Calculated properties

compound  space group  case  experimental value  functional  remark  result
copper sulfide (Cu$_5$S)  No. 12  -  -  DFT-HSE06  doubtful: it relaxed to a cell whose proportions differ from the given one's by over 8%  volume 12.7 Å³ per atom
Sr$_2$Co$_2$GeSi  No. 99  -  -  DFT-r2SCAN  -  volume 23.4 Å³ per atom
cadmium tin oxide (CdSn$_3$O$_4$)  No. 99  -  -  rev-vdW-DF2  -  formation energy -1.26 eV per atom
lanthanum vanadium selenide (LaVSe$_4$)  No. 88  -  -  DFT-r2SCAN  -  elastic Debye temperature 184.2 K
W$_2$NiPt intermetallic  No. 139  -  -  DFT-PBEsol  -  formation energy -0.07 eV per atom
Na$_2$CuSbS$_4$  No. 38  -3% (001) biaxial strain  -  DFT-HSE06  -  calculated band gap 0.00 eV
cadmium silver bismuth antimonide (Cd$_4$Ag$_4$Bi$_3$Sb)  No. 107  lattice parameters set to Mg$_4$Ag$_4$Bi$_3$Sb values  -  DFT (LDA)  -  density of states within about 0.4 eV of the Fermi level 0.318 states/eV per atom
VGeO$_4$  No. 59  -  -  HSEsol  -  magnetic moment 0.17 μB per atom
NbCo2Pt  Fm-3m  -  -  DFT-r2SCAN  -  density 12.11 g/cm³; mean distance to the nearest neighbour 2.624 Å; lattice constant a 6.060 Å; mean distance from the Pt site to its 8 nearest neighbours 2.624 Å
Sr$_4$Ca$_2$SnGeSe$_8$  No. 12  -  -  PET-OMat-S (machine-learned potential)  without LO-TO splitting  highest zone-center phonon 197 cm⁻¹
Ge$_4$Si$_7$C  No. 156  -  -  PET-MAD-S 1.6 (machine-learned potential)  -  shear modulus (Hill average) 54.95 GPa; Young's modulus (Hill average) 136.9 GPa; elastic constant C11 159.1 GPa; elastic constant C12 55.70 GPa; elastic constant C13 43.84 GPa; elastic constant C33 204.0 GPa
Al$_5$Zn intermetallic  No. 51  -  -  PET-OMat-S (machine-learned potential)  -  formation energy 0.04 eV per atom
SiTe2  P63/mmc  -  -  TPSS  doubtful: it includes the strain energy of another functional's geometry  formation energy 0.25 eV per atom
Co3Ni2AgIn2  R3m  -  -  DFT-HSE06  -  calculated band gap 0.00 eV
Ni$_2$CuSn intermetallic  No. 59  -  -  revTPSS  doubtful: it includes the strain energy of another functional's geometry  energy relative to the Fm-3m structure -10.59 meV/atom
barium lithium antimonide (BaLi$_4$Sb$_2$)  No. 166  -  -  DFT-r2SCAN  -  calculated smallest direct gap 1.530 eV
In2Al2NP3  Pmm2  -  -  DFT-r2SCAN  -  volume 19.9 Å³ per atom
InAl$_3$As$_3$Sb  No. 38  -  -  SevenNet-l3i5 (machine-learned potential)  -  volume 26.9 Å³ per atom
GdCdAsO  No. 129  -  -  LC-ωPBE  -  magnetic moment 1.75 μB per atom
MgZrCoIn intermetallic  No. 216  lattice parameters set to MgZrIrIn values  -  rev-vdW-DF2+SOC  doubtful  largest spin moment on one atom 0.000 μB
CuMnO2  P-1  +2% biaxial strain in the (001) plane  unstrained CuMnO2 (C2/m): volume = 11.38 Å³/atom (diffraction)  DFT-r2SCAN  -  volume 11.8 Å³ per atom
Ta2Nb2C5  Cm  +2.4% biaxial strain in the (001) plane  -  TM  -  density of states within about 0.2 eV of the Fermi level 0.390 states/eV per atom
Pt4AgZn3  I4/mmm  on the lattice of Pt4CuZn3  -  DFT-PBEsol  -  calculated band gap 0.00 eV
hafnium selenide (Hf$_5$Se$_4$)  No. 87  -  -  TM  -  formation energy -1.04 eV per atom